{"compound": "Zr₃N₄", "space_group": "R3̄m", "system": "+0.8% equibiaxial strain in (0001)", "method": "PET-OMAD-S (machine-learned potential)", "energy relative to the unstrained cell [meV/atom]": 2.306, "mean in-plane stress, positive in tension [GPa]": 3.735}
{"compound": "ordered Mg₀.₂Cd₀.₄Zn₀.₄Te", "space_group": "R3m", "method": "DFT-r2SCAN", "volume [Å³/atom]": 32.2}
{"compound": "PtPbBiO₆", "space_group": "P312", "method": "BLYP", "elastic constant C33 [GPa]": 60.45, "elastic constant C44 [GPa]": 34.93, "Poisson's ratio (Hill average)": 0.290, "longitudinal speed of sound in a polycrystal [km/s]": 3.679, "transverse speed of sound in a polycrystal [km/s]": 2.002, "elastic Debye temperature [K]": 264.9}
{"compound": "SiC", "space_group": "P6̄m2", "system": "uniaxial strain ε = -0.5% along [112̄0]", "method": "rev-vdW-DF2", "remark": "without LO-TO splitting", "top optical phonon [cm-1]": 1005, "observed": "unstrained SiC (3-layer polytype, F-43m): highest zone-centre phonon 795 cm⁻¹ (Raman)"}